Computed values

Formula	Space group	Case	Theory	Result	lab value
rhombohedral BaTiO₃	-	-	PBE	mass per unit volume 5.748 g/cc; average distance from each atom to its closest neighbor 2.055 Å; a 5.739 Å; unit-cell parameter c 7.086 Å; closest interatomic contact involving titanium 1.870 Å	a = 5.657, c = 6.957 Å (diffraction); BaTiO3 (P4mm): density = 6.02 g/cm³ (300 K)
MgCuW2O8	P2	-	PBE	mass per unit volume 7.161 g/cc; average distance from each atom to its closest neighbor 1.890 Å; a 4.712 Å; lattice constant b 5.797 Å; unit-cell parameter c 4.956 Å; angle β between the conventional lattice vectors a and c 91.50 degrees	-
half-Heusler LiZnP	-	-1% biaxial strain in the (001) plane	PBE	mass per unit volume 3.684 g/cc; average distance from each atom to its closest neighbor 2.473 Å; shortest Zn–neighbor distance in the first coordination shell 2.473 Å; longest Zn bond length in the first coordination shell 2.473 Å	-
ReMoO₆ (rhenium molybdenum oxide)	P4mm, tetragonal	-	PBEsol	mass per unit volume 5.812 g/cc; average distance from each atom to its closest neighbor 1.841 Å	-
HfSi₅Ge₆	P4̄m2, tetragonal	-	PBEsol	mass per unit volume 4.649 g/cc; average distance from each atom to its closest neighbor 2.424 Å; a 3.939 Å; unit-cell parameter c 17.37 Å; ⟨d⟩ from the Hf site to its 4 NNs 2.634 Å	-
Cu3Au-type AuAg₃	-	-	PBEsol	mass per unit volume 12.95 g/cc; average distance from each atom to its closest neighbor 2.868 Å; a 4.056 Å; ⟨d⟩ from the Ag site to its 12 NNs 2.868 Å	-
Ba₃ZrHf₂O₉ (barium zirconium hafnium oxide)	P3̄m1, trigonal	-	PBEsol	mass per unit volume 7.692 g/cc; average distance from each atom to its closest neighbor 2.253 Å; a 5.890 Å; unit-cell parameter c 7.214 Å; ⟨d⟩ from the Hf site to its 6 NNs 2.079 Å	-
hcp Sc	-	-	LDA	mass per unit volume 3.312 g/cc; average distance from each atom to its closest neighbor 3.114 Å; a 3.231 Å; unit-cell parameter c 4.986 Å; ⟨d⟩ from the Sc site to its 12 NNs 3.172 Å	density = 2.989 g/cm³ (hexagonal close packed, 298 K), a = 3.309, c = 5.268 Å (hexagonal close packed, 298 K, average of several determinations)
In₃Ga₂AlSb₆ (indium gallium aluminum antimonide)	Cm, monoclinic	-	PBE	mass per unit volume 5.179 g/cc; average distance from each atom to its closest neighbor 2.738 Å; a 16.85 Å; lattice constant b 4.529 Å; unit-cell parameter c 10.84 Å; angle β between the conventional lattice vectors a and c 105.9 degrees	-
Cs2Ni2Cl3I3	Cm	spins alternating (001) planes	PBE	mass per unit volume 4.157 g/cc; average distance from each atom to its closest neighbor 2.775 Å	-
intermetallic PdFePtNi₉	P4mm, tetragonal	-	PBE	mass per unit volume 10.38 g/cc; average distance from each atom to its closest neighbor 2.521 Å; a 3.619 Å; unit-cell parameter c 10.81 Å; ⟨d⟩ from the Pd site to its 12 NNs 2.580 Å	-
LiYHf₂O₆ (lithium yttrium hafnium oxide)	P4/mmm, tetragonal	-	PBE	mass per unit volume 6.809 g/cc; average distance from each atom to its closest neighbor 2.188 Å; a 4.033 Å; unit-cell parameter c 8.226 Å; ⟨d⟩ from the Li site to its 12 NNs 3.029 Å	-